Rb2LiBi in Cmcm, No. 63, biaxially strained by +2% in the (001) plane | r²SCAN+SOC | E_strain: 2.297 meV atom⁻¹ | direction-averaged in-plane stress σip (positive for tension): 0.427 GPa
AlB2-type ZrB2 in P6/mmm, No. 191 | hybrid DFT (HSE06) | volume per atom: 10.2 A^3/atom [expt.: volume 10.18 Å³/atom (diffraction)]
NaLiCdSiS2Se2 in P1, No. 1 | DFT-PBEsol (remark: doubtful) | orientationally averaged effective hole mass (harmonic average): 1.174 m0
InGaAsP in R3m, No. 160 | DFT (r2SCAN) | volume per atom: 24.6 A^3/atom
CaSnS2 in P4/mmm, No. 123 | DFT-PBEsol | average nearest-neighbor distance: 2.846 Å | cell length a: 4.028 Å | minimum Sn–neighbor distance d_min: 2.846 Å
TaW3Mo3Al in R3, No. 146 | PET-OMAD-S (machine-learned potential) | polycrystalline shear modulus in the Voigt-Reuss-Hill approximation: 105.4 GPa | Young's modulus E in the Hill approximation: 276.7 GPa | elastic stiffness coefficient c11: 378.4 GPa | elastic stiffness coefficient c12: 167.4 GPa | elastic stiffness coefficient c13: 191.2 GPa | elastic stiffness coefficient c33: 355.7 GPa
GaAl3N3As in Cm, No. 8 | hybrid DFT (HSE06) | computed energy gap: 0.00 eV
cubic ZrN, (111)-plane biaxial strain: +3%, cell clamped out of plane | DFT (r2SCAN) | basal-plane resistivity due to electron-phonon scattering at room temperature: 20.09 μΩ cm | phonon-induced electrical resistivity in the c direction at room temperature: 19.86 μΩ cm | electron-phonon mass enhancement parameter λ: 0.996 | mean free path le of conduction electrons at room temperature: 3.671 nm [expt.: unstrained ZrN (Fm-3m): electron–phonon coupling constant 0.627 (by McMillan's formula from the critical temperature); unstrained ZrN (cubic (A1), Fm-3m): resistivity 13.6 μΩ cm]